Within PBEsol, hexagonal HfSe (space group P-6m2) is found to have a DOS within ~0.2 eV of E<sub>F</sub> of 0.076 states/eV per atom.
trigonal ScHfN (space group P3m1) was studied in PBEsol, where its DOS within ~0.2 eV of E<sub>F</sub> equals 0.689 states/eV per atom, its average Fermi velocity equals 2.711 10⁵ m/s, its VRH shear modulus G equals 40.42 GPa, its polycrystalline Young's modulus (Hill) equals 110.1 GPa, its elastic stiffness c11 equals 290.5 GPa and its elastic stiffness c12 equals 49.00 GPa.
Within HSE12s, Cu2SnTe3 (space group Imm2) (+3% biaxial strain in the (010) plane) is found to have a strain energy E<sub>s</sub> of 14.48 meV per atom and a mean in-plane stress σ<sub>∥</sub> (positive = tensile) of 2.541 GPa.
Within r2SCAN, tetragonal MgAg<sub>2</sub>SiS<sub>4</sub> (space group P-42m) is found to have a hole conductivity effective mass (directional harmonic mean) of 1.125 m_e.
trigonal Al<sub>6</sub>P<sub>3</sub>As<sub>2</sub>Sb (space group P3m1) was studied in r2SCAN (remark: without LO-TO splitting), where its maximum zone-center phonon frequency (no LO-TO splitting) equals 462 cm-1.
Within HSE06+BSE, trigonal ordered In<sub>0.5</sub>Al<sub>0.5</sub>MoO<sub>4</sub> (space group P-3m1) is found to have a binding energy E<sub>bind</sub> of the lowest momentum-direct exciton of 1.203 eV, an optical gap (lowest bright exciton) of 3.124 eV and a BSE refractive index at 589 nm of 2.154.
monoclinic Zr<sub>2</sub>TiSe<sub>4</sub>S<sub>2</sub> (space group C2/m) was studied in r2SCAN+D3(BJ), where its volume equals 23.5 Å³/atom.
trigonal Ca<sub>2</sub>SnS<sub>3</sub> (space group P-3m1) was studied in HSE06, where its computed band gap equals 2.27 eV.
HfTiCu4Al2 (space group P-6m2) was studied in BLYP, where its DOS within ~0.2 eV of E<sub>F</sub> equals 0.399 states/eV per atom.
trigonal Sn<sub>3</sub>Mg<sub>3</sub>Se<sub>5</sub>Te (space group P3m1) was studied in LDA, where its electron effective mass equals 0.60 m_e.
Within PBEsol, hexagonal V<sub>4</sub>GePN<sub>2</sub> (space group P-6m2) is found to have an elastic stiffness c33 of 356.8 GPa, an elastic stiffness c44 of 136.9 GPa, a ν<sub>VRH</sub> of 0.292, a longitudinal wave velocity of the polycrystalline aggregate of 7.612 km s⁻¹, a transverse acoustic velocity v<sub>T</sub> in polycrystalline form of 4.125 km s⁻¹ and an elastic Debye temperature θ<sub>D</sub> of 615.6 K.
Within PBEsol, monoclinic MgAl<sub>2</sub>GeN<sub>4</sub> (space group Pm) is found to have a softest optical mode frequency at q = 0 (negative if unstable) of 164.8 cm-1, an average high-frequency dielectric constant of 4.923 and a long-wavelength index of refraction (isotropic average) of 2.219.
Within MS2, PbTe (space group P63/mmc) (-1.6% uniaxial strain along [11-20]) is found to have a volume of 33.8 Å³/atom. As measured, unstrained PbTe (Fm-3m) has a volume of 33.90 Å³/atom (diffraction).
SrAl2S4 (space group I422) was studied in HISS, where its computed band gap equals 5.44 eV.
orthorhombic In<sub>2</sub>AlBSb<sub>4</sub> (space group Amm2) was studied in PET-OMat-S (machine-learned potential), where its softest optical mode frequency at q = 0 (negative if unstable) equals 29.58 cm-1.
tetragonal ordered Mg<sub>0.5</sub>Hg<sub>0.5</sub>GeAs<sub>2</sub> (space group I-4) (uniaxial [001] strain of +2.4%, laterally clamped) was studied in r2SCANh, where its computed min. direct gap equals 0.691 eV, its strain energy E<sub>s</sub> equals 3.660 meV per atom and its uniaxial stress σ (positive in tension) equals 1.957 GPa.
Within PET-MAD-S 1.6 (machine-learned potential), orthorhombic HfPdGeSi (space group Pmn2<sub>1</sub>) is found to have a softest optical mode frequency at q = 0 (negative if unstable) of 70.67 cm-1.
hexagonal NbNiCuAl (space group P6<sub>3</sub>mc) was studied in HSE06, where its computed band gap equals 0.00 eV.
rhombohedral ordered In<sub>0.5</sub>Al<sub>0.5</sub>As<sub>0.75</sub>Sb<sub>0.25</sub> (space group R3m) (uniaxial [1-100] strain of +3%, laterally clamped) was studied in r2SCAN, where its softest optical mode frequency at q = 0 (negative if unstable) equals 32.98 cm-1.
monoclinic VW<sub>2</sub> (space group C2/m) was studied in PBEsol+DMFT, where its computed band gap equals 0.00 eV.
Within revTPSS, orthorhombic ZrTaW<sub>2</sub>Si<sub>2</sub> (space group Fmm2) (remark: doubtful: it includes the strain energy of another functional's geometry) is found to have a ΔE<sub>f</sub> of -0.43 eV atom⁻¹.
trigonal CdSe (space group P3<sub>2</sub>21) was studied in r2SCAN (remark: doubtful: it includes the strain energy of another functional's geometry), where its ΔE<sub>f</sub> equals -0.66 eV atom⁻¹. Experiment gives CdSe (α, P63mc) a formation enthalpy of -143.8 kJ/mol (298.15 K, second law evaluation, transpiration vapour pressure).
Within PBEsol, monoclinic CrIr<sub>3</sub> (space group P2/m) (remark: not the ground state; doubtful: it relaxed to a cell whose proportions differ from the given one's by over 8%) is found to have a computed band gap of 0.00 eV.
Within PBEsol+D3(BJ), tetragonal GaAl<sub>2</sub>BN<sub>4</sub> (space group I-42m) is found to have a computed band gap of 2.96 eV.